Crystal, Space group, System, Theory, Result, measured
La3CSb, Pm-3m, -, r2SCAN meta-GGA, a-axis lattice constant 5.188 Å; mass per unit volume 6.547 g/cm³; ⟨d_NN⟩ 2.809 Å, -
In4GaAs3Sb2, Cm, -, r2SCAN meta-GGA, a-axis lattice constant 14.55 Å; cell parameter along the b axis 4.380 Å; c-axis lattice parameter 10.72 Å; mass per unit volume 5.565 g/cm³; ⟨d_NN⟩ 2.621 Å; angle β between the conventional lattice vectors a and c 119.4 deg, -
Sc3CoIn2, P4/mmm, +2.4% biaxial strain in the (110) plane, DFT (PBEsol), a-axis lattice constant 3.209 Å; c-axis lattice parameter 11.57 Å; mass per unit volume 5.906 g/cm³; ⟨d_NN⟩ 2.870 Å; shortest bond length from Co to its first coordination sphere 2.677 Å; distance from Co to its farthest first-shell neighbor 2.759 Å, -
InAsS, P21/m, uniaxial strain ε = +2.4% along [100], r2SCAN meta-GGA, a-axis lattice constant 4.122 Å; cell parameter along the b axis 3.889 Å; c-axis lattice parameter 8.479 Å; mass per unit volume 5.443 g/cm³; ⟨d_NN⟩ 2.534 Å; shortest bond length from S to its first coordination sphere 2.544 Å, -
MgCN2 (magnesium carbodiimide), R-3m, under biaxial strain of -2% in the (0001) plane, r2SCAN meta-GGA, a-axis lattice constant 3.199 Å; c-axis lattice parameter 14.21 Å; mass per unit volume 2.545 g/cm³; ⟨d_NN⟩ 1.460 Å; shortest bond length from C to its first coordination sphere 1.221 Å; distance from C to its farthest first-shell neighbor 1.221 Å, "unstrained MgCN2 (R-3m): a = 3.273, c = 14.128 Å (powder X-ray diffraction)"
GeClBr, C2/m, -, r2SCAN+rVV10, a-axis lattice constant 12.18 Å; cell parameter along the b axis 3.904 Å; c-axis lattice parameter 7.422 Å; mass per unit volume 3.595 g/cm³; ⟨d_NN⟩ 2.461 Å; angle β between the conventional lattice vectors a and c 100.2 deg, -
quaternary Heusler AlCoFeTi, -, -, r2SCAN meta-GGA, a-axis lattice constant 5.761 Å; mass per unit volume 6.588 g/cm³; ⟨d_NN⟩ 2.495 Å, "a = 5.851 Å (powder, room-temperature XRD refinement)"
Hf2ZrTi3N6, C2/m, -, r2SCAN meta-GGA, a-axis lattice constant 5.411 Å; cell parameter along the b axis 9.373 Å; c-axis lattice parameter 5.361 Å; mass per unit volume 8.767 g/cm³; ⟨d_NN⟩ 2.170 Å; angle β between the conventional lattice vectors a and c 109.7 deg, -
Bi2ZrCa, C2/m, -, r2SCAN meta-GGA, a-axis lattice constant 7.471 Å; cell parameter along the b axis 4.314 Å; c-axis lattice parameter 7.860 Å; mass per unit volume 7.592 g/cm³; ⟨d_NN⟩ 3.066 Å; mean Zr–neighbor distance (6 nearest neighbors) 3.020 Å, -
CuAg3, Pmm2, -, r2SCAN meta-GGA, a-axis lattice constant 2.853 Å; cell parameter along the b axis 4.598 Å; c-axis lattice parameter 4.869 Å; mass per unit volume 10.06 g/cm³; ⟨d_NN⟩ 2.790 Å, -
GaNbO4 (gallium orthoniobate), I-4, uniaxial strain ε = +1% along [110], DFT (PBEsol), a-axis lattice constant 5.981 Å; c-axis lattice parameter 8.396 Å; mass per unit volume 2.506 g/cm³; ⟨d_NN⟩ 1.823 Å; shortest bond length from O to its first coordination sphere 1.822 Å; distance from O to its farthest first-shell neighbor 1.832 Å, -
SnTiBa2O6, Fm-3m, external pressure of 1.5 GPa, r2SCAN meta-GGA, a-axis lattice constant 8.109 Å; mass per unit volume 6.693 g/cm³; ⟨d_NN⟩ 2.167 Å; shortest bond length from Ti to its first coordination sphere 1.980 Å; distance from Ti to its farthest first-shell neighbor 1.980 Å; relative change in volume ΔV/V_0 -0.861 %, -
NbCo2B2, Fmmm, -, r2SCAN meta-GGA, a-axis lattice constant 4.755 Å; cell parameter along the b axis 4.758 Å; c-axis lattice parameter 8.439 Å; mass per unit volume 8.085 g/cm³; ⟨d_NN⟩ 2.074 Å; mean Nb–neighbor distance (16 nearest neighbors) 2.625 Å, -
GaAg2Ca3, P4/mmm, -, DFT (PBEsol), a-axis lattice constant 3.578 Å; c-axis lattice parameter 11.21 Å; mass per unit volume 4.692 g/cm³; ⟨d_NN⟩ 3.143 Å, -
Zn2BeMgS4, R3m, -, HSE06 hybrid DFT, a-axis lattice constant 3.775 Å; c-axis lattice parameter 37.30 Å; mass per unit volume 3.163 g/cm³; ⟨d_NN⟩ 2.266 Å, -
ordered Mg0.2Zn0.8S0.2Se0.8, I-4m2, uniaxial strain ε = -1% along [001], HSE06 hybrid DFT, a-axis lattice constant 4.036 Å; c-axis lattice parameter 28.27 Å; mass per unit volume 4.569 g/cm³; ⟨d_NN⟩ 2.449 Å; shortest bond length from Se to its first coordination sphere 2.463 Å; distance from Se to its farthest first-shell neighbor 2.549 Å, -